First-principles data

Compound  Space group  Case  Method  Remark  Result  experiment
TiMoCN  No. 99  -  DFT (PBEsol)  -  density of electronic states g(E) within roughly 0.2 eV on either side of the Fermi level 0.526 states/eV per atom; G_VRH 165.6 GPa; polycrystalline Young's modulus (Hill) 423.4 GPa; stiffness matrix element C11 522.0 GPa; stiffness matrix element C12 288.5 GPa; stiffness matrix element C13 158.3 GPa  -
PtSeBr2  No. 11  -  rev-vdW-DF2  -  enthalpy of formation -0.43 eV atom⁻¹  -
CaAg2Sn3  P6/mmm  -  BLYP  -  wavenumber of the lowest-lying optical phonon at the Brillouin zone centre (negative if imaginary) -38.59 cm-1  -
ZnCrF6  R-3  -1.2% uniaxial strain along [0001]  HISS  -  average volume per atom 12.8 Å³ per atom  -
lanthanum scandate  No. 187  -  HSE06 hybrid DFT  -  average volume per atom 18.5 Å³ per atom  LaScO3 (Pnma): volume 13.31 Å³/atom (diffraction)
La2Ge2Se  No. 166  under 8 GPa  mBEEF  -  density of electronic states g(E) within roughly 0.2 eV on either side of the Fermi level 0.324 states/eV per atom  -
intermetallic RuRh3Al4  No. 123  -  WC  -  calculated electronic band gap 0.00 eV  -
AcSCl  No. 216  -  r²SCAN+D4  -  ε(0) 11.7  -
intermetallic TaPt  No. 63  -  r2SCAN meta-GGA  -  enthalpy of formation -0.60 eV atom⁻¹  -
iron aluminum silicide (Fe3Al2Si)  No. 164  -  PBEsol+DMFT  -  maximum dynamically screened moment of a d shell in the paramagnetic state 0.330 μB; maximum equal-time d-shell moment 1.636 μB; effective mass enhancement 1.456  -
lanthanum copper oxide (LaCuO3)  No. 167  biaxially strained by -1.5% in the (10-10) plane  PBEsol+DMFT  -  maximum dynamically screened moment of a d shell in the paramagnetic state 0.106 μB; maximum equal-time d-shell moment 0.940 μB; effective mass enhancement 1.310  -
intermetallic TiPtCu  No. 129  -  MACE-MPA-0 (machine-learned potential)  -  G_VRH 50.54 GPa; polycrystalline Young's modulus (Hill) 137.7 GPa; stiffness matrix element C11 202.2 GPa; stiffness matrix element C12 185.9 GPa; stiffness matrix element C13 106.0 GPa; stiffness matrix element C33 301.1 GPa  -
intermetallic MgScCu4  No. 216  -  PET-OMat-S (machine-learned potential)  without LO-TO splitting  highest Γ-point phonon frequency 295 cm-1  -
scandium aluminum nitride (ScAlN2)  No. 141  -  HSE06 hybrid DFT  -  calculated lowest direct band-gap energy E_dir 2.212 eV  -
intermetallic ScAu4In  No. 65  -  PET-OMat-S (machine-learned potential)  -  average volume per atom 18.9 Å³ per atom  -
titanium zirconium molybdenum carbide (Ti2ZrMoC4)  No. 47  -  r2SCAN meta-GGA  -  density of electronic states g(E) within roughly 0.2 eV on either side of the Fermi level 0.366 states/eV per atom  -
HgZn3STe3  No. 156  biaxially strained by +0.8% in the (10-10) plane  DFT (PBEsol)  without LO-TO splitting  highest Γ-point phonon frequency 298 cm-1  -
strontium nickel silicide (SrNiSi2)  No. 166  -  r2SCAN meta-GGA  -  enthalpy of formation -0.58 eV atom⁻¹  -
Fe3Ga  Immm  +2% uniaxial strain along [010]  HSE06 hybrid DFT  -  calculated electronic band gap 0.00 eV  -
manganese gallium silicide (Mn2GaSi)  No. 65  -  r2SCAN meta-GGA  -  total magnetic moment per atom 1.25 Bohr magnetons per atom  -
chromium tetraboride  No. 71  biaxially strained by +1.6% in the (001) plane  DFT (PBEsol)  -  density of electronic states g(E) within roughly 0.2 eV on either side of the Fermi level 0.123 states/eV per atom; strain energy per atom 7.542 meV atom⁻¹; direction-averaged in-plane stress σ_ip (positive for tension) 9.934 GPa  -
Sr2Zn2In2Al3Ga  No. 5  -  r2SCAN meta-GGA  -  average volume per atom 22.5 Å³ per atom  -
VMo2TaS8  Pmm2  +3% shear strain between [010] and [100]  r²SCAN+D3(BJ)  -  density of electronic states g(E) within roughly 0.4 eV on either side of the Fermi level 0.469 states/eV per atom; strain energy per atom 0.605 meV atom⁻¹; shear stress component 0.335 GPa  -
gamma-TiCu  -  biaxially strained by +2.4% in the (100) plane  DFT (PBEsol)  -  average volume per atom 14.1 Å³ per atom  unstrained TiCu (P4/nmm): volume 14.22 Å³/atom (diffraction)
wurtzite aluminum antimonide  -  biaxially strained by -0.75% in the (0001) plane  DFT (PBEsol)  -  strain energy per atom 1.280 meV atom⁻¹; direction-averaged in-plane stress σ_ip (positive for tension) -0.913 GPa  -
Ca4SbTe2Cl  No. 139  -  mBEEF  -  enthalpy of formation -1.75 eV atom⁻¹  -
RbNa2P  R-3m  -  DFT-LDA  -  wavenumber of the lowest-lying optical phonon at the Brillouin zone centre (negative if imaginary) 67.03 cm-1  -
K3HF2  No. 164  -  r2SCAN meta-GGA  -  effective mass of electrons 0.56 m_e  -
scandium indium nitride (Sc4In3N7)  No. 166  -  PET-OMat-S (machine-learned potential)  -  wavenumber of the lowest-lying optical phonon at the Brillouin zone centre (negative if imaginary) 67.09 cm-1; κ_l,avg (300 K) 6.898 W/mK; κ_L (⊥ c, 300 K) 7.631 W/mK; lattice thermal conductivity κ_L along c at 300 K 5.433 W/mK; mean κ_lat of the monoisotopic crystal at T = 300 K 6.901 W/mK  -
zinc indium tin phosphide (ZnIn2SnP4)  No. 121  -  DFT-LDA  -  enthalpy of formation -0.20 eV atom⁻¹  -
zinc cyanamide  No. 122  -  optB86b-vdW  -  calculated electronic band gap 3.44 eV  band gap 4.32 eV (indirect gap)
SrPdMnSiGe  C2  -  HSE06 hybrid DFT  doubtful  average volume per atom 19.6 Å³ per atom  -